## hexagonal boron nitride, under +3.6% shear between [1-100] and [11-20]
GFN1-xTB (tight binding) results
mean electron mass: 0.72 m_e

## GaAl2As3 (#44)
DFT (PBE) results
volume: 23.7 Å³/atom

## Sb (Im-3m)
vdW-DF results
calculated band gap: 0.00 eV
experiment: Sb (amorphous): band gap 0.1 eV

## RuNiCo2 (#160)
MACE-MPA-0 (machine-learned potential) results
lowest optical phonon at the zone centre (negative if imaginary): 92.28 cm⁻¹

## BaPbO3 (barium lead oxide) (#74)
DFT (PBE) results
longest distance from O to its first shell of neighbours: 2.214 Å

## C15 Be2Ta, under 6 GPa
PET-OMAD-S (machine-learned potential) results
volume: 10.9 Å³/atom

## GeSi5C6 (#156), under 2 GPa
PET-MAD-S 1.6 (machine-learned potential) results
volume: 10.5 Å³/atom

## LiI (P63mc), -2.25% biaxial strain in the (0001) plane, other dimensions held
GW (G₀W₀@PBE) results
calculated smallest direct gap: 6.474 eV
experiment: LiI (P63mc): optical gap 6.12 eV (film, exciton spectrum)

## Mg4ZnO5 (R-3m), -0.5% uniaxial strain along [0001]
DFT (PBEsol) results
calculated band gap: 3.41 eV

## AgCuClBr (#156)
DFT (PBEsol) results
calculated smallest direct gap: 0.329 eV

## Na4Mn4PAs3 (#25), magnetic moments reversed on every other (100) plane
HSEsol results
calculated smallest direct gap: 1.789 eV
largest spin moment on one atom: 3.936 μB

## ZrN (zirconium(III) nitride) (#194)
DFT (PBEsol) results
lowest optical phonon at the zone centre (negative if imaginary): 183.9 cm⁻¹

## Pd3AuCu4 (#25), uniaxial strain ∥ [001]: -3%, transverse dimensions constant
DFT (PBEsol) results
energy relative to the unstrained cell: 12.87 meV/atom

## Fe3PtB4 (#44)
DFT (PBEsol) results
net moment: 0.43 μB/atom

## GeSiO4 (C2), C2 order with 12% unlike pairs
SevenNet-l3i5 (machine-learned potential) results
remark: doubtful: the cells may differ in a second way, such as a distortion that only some of them made, so their differences needn't come from the stated change
energy relative to the C2 order with 75% unlike pairs: -13.47 meV/atom

## HfMoN2 (#187), +0.75% isotropic strain within the (0001) plane
BLYP results
density of states within about 0.2 eV of the Fermi level: 0.644 states/eV per atom
mean Fermi velocity: 2.852 10⁵ m/s